We ran GGA-PBE on InGaPAs (R3m, #160) (ε_biax = +1% in the (0001) plane) (remark: without LO-TO splitting) and found that its top optical phonon is 305 cm-1.
When alpha-quartz SiO2 (P3221) (+2% biaxial strain in the (0001) plane) is calculated with PBE+D4 (remark: without LO-TO splitting), the top optical phonon is 1104 cm-1. In the lab, unstrained SiO2 (P3221) shows a highest zone-centre phonon of 1157 cm⁻¹ (1.5 K, infrared reflectivity fit).
When 2H-aluminum phosphide is calculated with PET-OMAD-S (machine-learned potential) (remark: without LO-TO splitting), the top optical phonon is 433 cm-1.
When wurtzite AlSb (P63mc) is calculated with GGA-PBEsol (remark: without LO-TO splitting), the top optical phonon is 319 cm-1. In experiments on AlSb (F-43m), the highest zone-centre phonon is 319 cm⁻¹ (infrared reststrahlen reflectivity).
We ran r²SCAN on In₅GaAs₆ (P4̄m2, #115) (P = 1.5 GPa) (remark: doubtful: the pseudopotential, basis or grid may have caused an error; without LO-TO splitting) and found that its top optical phonon is 251 cm-1.
We ran GGA-PBEsol on beta-lithium orthovanadate (ε_biax = -0.75% in the (001) plane) (remark: without LO-TO splitting) and found that its top optical phonon is 846 cm-1. Experiment gives unstrained Li3VO4 (Pmn21) a highest zone-centre phonon of 884 cm⁻¹ (powder, infrared absorption).
When PbFe₂TiO₆ (R3, #146) is calculated with SevenNet-l3i5 (machine-learned potential) (remark: without LO-TO splitting), the top optical phonon is 628 cm-1.
When HCdSeCl (P6₃mc, #186) is calculated with GGA-PBE (remark: without LO-TO splitting), the top optical phonon is 2318 cm-1.